r²SCAN+rVV10 predicts that polar orthorhombic Hf₀.₅Zr₀.₅O₂ doped with 6.25% Al (cation-site basis) with both compensating (1.56%) and uncompensated (3.12%) vacancies on the O sites (fully relaxed, single Hf₁₅Zr₁₅Al₂O₆₁ SQS) (remark: not checked against measurements) has an a-axis lattice constant of 5.218 Å, a lattice parameter b of 5.010 Å and a lattice parameter c of 5.033 Å.
r2SCAN meta-GGA predicts that lanthanum-doped Al₀.₆₇Sc₀.₃₃N, hexagonal BN-like polymorph with planarity enforced, 8.33% cation-site doping (on a wurtzite-phase (0001) template at 0% epitaxial strain, single quasirandom Al₂₈Sc₁₆La₄N₄₈ supercell) (remark: not checked against measurements) has an a-axis lattice constant of 3.334 Å and a lattice parameter c of 4.724 Å.
DFT-LDA predicts that rock salt GaN with Hf on 12.5% of the cation sites and compensating vacancies on 4.17% of the cation sites (stress-free, one quasi-random Ga40Hf6N48 cell) (remark: not checked against measurements) has an a-axis lattice constant of 4.243 Å.
DFT-LDA predicts that Mg-Si co-doped wurtzite Al₀.₆₇Sc₀.₃₃N with 8.33% Mg and 8.33% Si on the cation sites (fully relaxed, single Al₂₄Sc₁₆Si₄Mg₄N₄₈ SQS) (remark: not checked against measurements) has an a-axis lattice constant of 3.254 Å and a lattice parameter c of 4.915 Å.
DFT (PBEsol) predicts that scandium-doped GaN, hexagonal BN-like polymorph with planarity enforced, 50% cation-site doping (on a wurtzite-phase (0001) template at -3% epitaxial strain, single quasirandom Ga₂₄Sc₂₄N₄₈ supercell) (remark: not checked against measurements) has an a-axis lattice constant of 3.279 Å and a lattice parameter c of 4.851 Å.
r2SCAN meta-GGA gives wurtzite AlN with Ca on 12.5% of the cation sites and Ge on 12.5% of the cation sites (stress-free, one quasi-random Al36Ca6Ge6N48 cell) (remark: not checked against measurements) an a-axis lattice constant of 3.194 Å and a lattice parameter c of 5.099 Å.
DFT (PBEsol) predicts that Zn-Ti co-doped wurtzite GaN with 8.33% Zn and 8.33% Ti on the cation sites ((0001)-oriented film at 0% biaxial strain, single Ga₄₀Zn₄Ti₄N₄₈ special quasirandom structure) (remark: not checked against measurements) has an a-axis lattice constant of 3.199 Å and a lattice parameter c of 5.183 Å.
r2SCAN meta-GGA gives LuNiB4 in Pbam (axes c < a < b) a cell parameter a of 5.837 Å, a b of 11.321 Å and a c of 3.337 Å.
r2SCAN meta-GGA gives layered hexagonal (held flat) GaN with Sc on 41.7% of the cation sites, with the dopants filling whole columns along c (stress-free, Ga28Sc20N48 cell) an a-axis lattice constant of 3.490 Å and a lattice parameter c of 4.535 Å.
DFT (PBEsol) predicts that wurtzite AlN with Sc on 33.3% of the cation sites ((0001) film at 0% biaxial strain, one quasi-random Al32Sc16N48 cell) (remark: not checked against measurements) has an a-axis lattice constant of 3.268 Å and a lattice parameter c of 4.975 Å.
DFT-LDA gives Mg-W co-doped wurtzite GaN with 37.5% Mg and 12.5% W on the cation sites (fully relaxed, single Ga₂₄Mg₁₈W₆N₄₈ SQS) (remark: not checked against measurements) an a-axis lattice constant of 3.273 Å and a lattice parameter c of 5.138 Å.
DFT (PBEsol) gives rutile TiO₂ with 4 Ti replaced by Al and 2 oxygen vacancies in a supercell of 12 formula units (one quasi-random cell, stress-free, space group Pm, the ideal rutile cell's axes a ≤ b) (remark: not checked against measurements) an a-axis lattice constant of 4.547 Å, a b of 4.547 Å, a c of 2.931 Å, a cell volume per formula unit of 30.25 Å3 and a maximum absolute deviation of the lattice angles α, β, γ from 90° of 3.1 degrees.
DFT (PBEsol) gives scandium-doped HfO₂ in the polar Pca2_1 phase, Sc on 12.5% of cation sites with compensating V_O on 3.12% of O sites ((111)-oriented film at 0% biaxial strain, single Hf₂₈Sc₄O₆₂ special quasirandom structure) (remark: not checked against measurements) an a-axis lattice constant of 5.194 Å, a lattice parameter b of 5.033 Å and a lattice parameter c of 5.063 Å.
DFT-LDA gives Pca2₁ HfO₂ with an uncompensated oxygen-vacancy concentration of 1.56% of the O sublattice (epitaxial (001) film, in-plane biaxial strain of -2%, Hf₃₂O₆₃ supercell) (remark: not checked against measurements) an a-axis lattice constant of 5.078 Å, a lattice parameter b of 4.877 Å and a lattice parameter c of 5.061 Å.
DFT (PBEsol) gives the rutile modification of TiO₂ ((001) film strained to 25% of the lattice mismatch with WO₂, space group I4̄, ideal rutile axes with a ≤ b) (remark: not checked against measurements) an a-axis lattice constant of 4.667 Å, a b of 4.667 Å, a c of 2.915 Å and a cell volume per formula unit of 31.75 Å3.
DFT-LDA predicts that wurtzite AlN with Zn on 8.33% of the cation sites and Ta on 4.17% of the cation sites (stress-free, one quasi-random Al42Zn4Ta2N48 cell) (remark: not checked against measurements) has an a-axis lattice constant of 3.114 Å and a lattice parameter c of 4.976 Å.
r²SCAN+rVV10 predicts that wurtzite-type AlN with yttrium on 16.7% of the cation sites, segregated to every second (0001) plane (fully relaxed Al₄₀Y₈N₄₈ supercell) (remark: not checked against measurements) has an a-axis lattice constant of 3.223 Å and a lattice parameter c of 5.100 Å.
DFT-LDA gives a rutile TiO₂ supercell (8 formula units) with 5 Ge substituting for Ti (one quasi-random cell, stress-free, space group Immm, the ideal rutile cell's axes a ≤ b) (remark: not checked against measurements) an a-axis lattice constant of 4.450 Å, a b of 4.450 Å, a c of 2.894 Å, a cell volume per formula unit of 28.65 Å3 and a maximum absolute deviation of the lattice angles α, β, γ from 90° of 0.1 degrees.
r²SCAN+rVV10 gives the rutile modification of TiO₂ ((001) film strained to 50% of the lattice mismatch with SnO₂, space group I4̄, ideal rutile axes with a ≤ b) (remark: not checked against measurements; its symmetry isn't settled) an a-axis lattice constant of 4.665 Å, a b of 4.665 Å, a c of 2.923 Å and a cell volume per formula unit of 31.82 Å3.
r2SCAN meta-GGA gives C15 Ir₂Lu a cell parameter a of 7.464 Å. Experiment gives Ir2Lu (Fd-3m) a = 7.453 Å (diffraction).
DFT-LDA predicts that wurtzite AlN with Sc on 4.17% of the cation sites (stress-free, one quasi-random Al46Sc2N48 cell) has an a-axis lattice constant of 3.106 Å and a lattice parameter c of 4.952 Å.
r²SCAN+rVV10 gives perovskite-type GdAlO₃ (relaxed to zero stress, Pnma symmetry, referred to the pseudocubic cell with a ≤ b ≤ c) an a-axis lattice constant of 3.703 Å, a b of 3.712 Å, a c of 3.712 Å and a cell volume per formula unit of 51.02 Å3.
r2SCAN meta-GGA gives LiPd₂Sn in Fm3̄m, #225 (remark: the lattice has imaginary phonons at 295 K in one or more functionals) a cell parameter a of 6.2938 Å. Experiment gives it a = 6.26 Å (cubic, X-ray diffraction).
DFT (PBEsol) gives Zn+Si co-substituted GaN in the zinc blende structure (cation site fractions: Zn 12.5%, Si 12.5%) (fully relaxed, single Ga₃₆Zn₆Si₆N₄₈ SQS) (remark: not checked against measurements) an a-axis lattice constant of 4.464 Å.